Calculated properties

## IrGaV$_{6}$ in Pm$\bar{3}$, #200
SCAN results
density of states within about 0.2 eV of the Fermi level: 0.882 states/eV per atom

## AgPd$_{2}$Zn in Fm$\bar{3}$m, #225, in the MgPd$_{2}$Ag lattice
LDA results
density of states within about 0.2 eV of the Fermi level: 0.202 states/eV per atom
mean Fermi velocity: 9.013 10⁵ m/s

## SnTe in Pm$\bar{3}$m, #221, under 2 GPa pressure
MS2 results
density of states within about 0.2 eV of the Fermi level: 0.684 states/eV per atom
mean Fermi velocity: 8.306 10⁵ m/s

## InFe$_{2}$Hf in P4/mmm, #123, in the TiFe$_{2}$In lattice
r²SCAN results
remark: doubtful: it relaxed to a cell whose proportions differ from the given one's by over 8%
density of states within about 0.2 eV of the Fermi level: 0.833 states/eV per atom
mean Fermi velocity: 2.919 10⁵ m/s
spin polarisation near the Fermi level: -20.88 %
largest spin moment on one atom: 2.364 μB
orbital moment of the most magnetic element: 0.094 μB

## PdPt$_{4}$Fe$_{5}$ in Pmmm, #47, under 4 GPa pressure
r2SCAN-L results
density of states within about 0.2 eV of the Fermi level: 0.579 states/eV per atom
spin polarisation near the Fermi level: -43.14 %
largest spin moment on one atom: 2.936 μB

## Ag$_{7}$Ge in Fm$\bar{3}$m, #225, -0.5% isotropic strain within the (001) plane
r²SCAN results
density of states within about 0.2 eV of the Fermi level: 0.262 states/eV per atom
energy relative to the unstrained cell: 0.240 meV/atom
mean in-plane stress, positive in tension: -0.407 GPa

## HgAg$_{3}$ in Pm$\bar{3}$m, #221
LDA results
density of states within about 0.2 eV of the Fermi level: 0.256 states/eV per atom
mean Fermi velocity: 12.54 10⁵ m/s

## IrY$_{4}$Te$_{3}$ in Cmmm, #65
LDA results
density of states within about 0.2 eV of the Fermi level: 0.652 states/eV per atom

## B19 AuTi, -1.5% [010] uniaxial strain
r²SCAN results
density of states within about 0.2 eV of the Fermi level: 0.738 states/eV per atom
mean Fermi velocity: 3.670 10⁵ m/s
spin polarisation near the Fermi level: 11.39 %
largest spin moment on one atom: 0.893 μB
energy relative to the unstrained cell: 1.189 meV/atom
uniaxial stress, positive in tension: -1.292 GPa
experiment: unstrained AuTi (orthorhombic Pmma): ordered moment = 0.15 μB (for Ti, neutron diffraction)

## ScIrFeB2 in I-4m2
r²SCAN results
density of states within about 0.2 eV of the Fermi level: 0.399 states/eV per atom
spin polarisation near the Fermi level: -10.90 %
shear modulus (Hill average): 115.4 GPa
Young's modulus (Hill average): 295.3 GPa
elastic constant C11: 336.9 GPa
elastic constant C12: 228.2 GPa

## Ti3Co2Au3 in P-62m, +2.25% shear strain between [11-20] and [0001]
GGA-PBEsol results
density of states within about 0.2 eV of the Fermi level: 0.759 states/eV per atom
energy relative to the unstrained cell: 1.441 meV/atom
shear stress: 1.408 GPa

## GdGa2 in P6/mmm
GGA-PBEsol results
density of states within about 0.2 eV of the Fermi level: 0.474 states/eV per atom
mean Fermi velocity: 5.186 10⁵ m/s
spin polarisation near the Fermi level: -18.48 %
largest spin moment on one atom: 6.845 μB

## Al$_{2}$Mo$_{2}$Ti in P4/mbm, #127
r²SCAN results
density of states within about 0.2 eV of the Fermi level: 0.317 states/eV per atom

## Mo3GeSi5 in I4mm
r²SCAN results
density of states within about 0.2 eV of the Fermi level: 0.073 states/eV per atom

## Cr3Co in Pm-3n, -1.6% uniaxial strain along [001]
HSEsol results
density of states within about 0.2 eV of the Fermi level: 0.386 states/eV per atom
spin polarisation near the Fermi level: 41.27 %
largest spin moment on one atom: 1.885 μB

## Zn$_{5}$Pd$_{2}$Ba in Immm, #71, in the BaPd$_{2}$Al$_{5}$ lattice
r²SCAN results
density of states within about 0.2 eV of the Fermi level: 0.442 states/eV per atom